* CsICl₆(11-20) (space group R-3m, No. 166), 20.0 Å thick: mBEEF theoretical smallest direct gap 2.681 eV
* LaAgO (space group P4/nmm), (100) surface, 6.0 Å film: HSE theoretical smallest direct gap 0.271 eV
* SrCaHgAs₂(110) (space group Cmc2₁, No. 36), 12.7 Å thick: GGA-PBEsol theoretical smallest direct gap 0.597 eV
* Ge₃S₂I₂ (space group C2/m, No. 12), 2D slab, 2-layer: HISS+SOC theoretical smallest direct gap 1.792 eV
* K2NaGaAs2, (010) film, about 7 Å thick, with Rb for the outermost K: HISS theoretical smallest direct gap 1.191 eV
* RbVCl₆(010) (space group C2/m, No. 12), 6.9 Å thick: HSE theoretical smallest direct gap 2.076 eV
* HgZn₄Te₅(100) (space group Imm2, No. 44), 8.7 Å thick: GGA-PBEsol theoretical smallest direct gap 1.497 eV
* AgBSe2 (space group P-1): N12-SX theoretical smallest direct gap 1.841 eV, hole mass (harmonic mean over directions) 0.709 m_e
* BSe (space group Fmm2, No. 42), 2D slab, layer number N = 1: HSE06+D3 theoretical smallest direct gap 4.293 eV, hole mass (harmonic mean over directions) 0.210 m_e
* AcZnPO (space group P4/nmm, No. 129): HISS theoretical smallest direct gap 1.569 eV, hole mass (harmonic mean over directions) 0.412 m_e
* Mg₂ZnTe₃(010) (space group Cc, No. 9), 6.7 Å thick: HSEsol theoretical smallest direct gap 2.821 eV
* Sr₂Cu₂ZnO₂Se₂(100) (space group I4/mmm, No. 139), 8.1 Å thick: LDA theoretical smallest direct gap 0.413 eV [observed: bulk Sr2Cu2ZnO2Se2 (I4/mmm): band gap = 2.2 eV]
* Cu2HfSe3 (space group P21/m): HISS+SOC theoretical smallest direct gap 1.415 eV
* RbZnInAs₂(100) (space group C2/m, No. 12), 6.7 Å thick: HSE theoretical smallest direct gap 0.929 eV
* SrMg₂O₃(010) (space group Immm, No. 71), 8.3 Å thick: HSE theoretical smallest direct gap 4.004 eV
* InGa3Se4 (space group P2/m), sheet, 2 layers: LDA theoretical smallest direct gap 1.279 eV